PBEsol gives the (100) surface of orthorhombic PdSe2 (Pbca) (9.5 Å film) a work function of 5.01 eV. As measured, PdSe2 (puckered pentagonal layered, Pbca) has a work function of 4.88 eV (film, 20 layers, Kelvin probe force microscopy).

LDA gives cubic TiNbRu2(110) (Fm-3m) (6.6 Å thick layer) a work function of 4.45 eV.

PBE gives a sheet of BC15 (far pair) a work function of 5.10 eV.

PBE predicts that orthorhombic MoGe2(100) (9.5 Å thick layer) has a work function of 4.75 eV.

PBE predicts that orthorhombic Ta4WC5(010) (Immm) (4.4 Å thick layer) has a work function of 3.57 eV.

PBE predicts that orthorhombic PdNiGeSi(010) (Pmn21) (5.7 Å thick layer) has a work function of 4.69 eV.

PBE predicts that orthorhombic TiSi(010) (Cmmm) (8.4 Å thick layer) has a work function of 3.60 eV.

PBE predicts that hexagonal TaSi(0001) (P63/mmc) (19.7 Å thick layer) has a work function of 4.77 eV.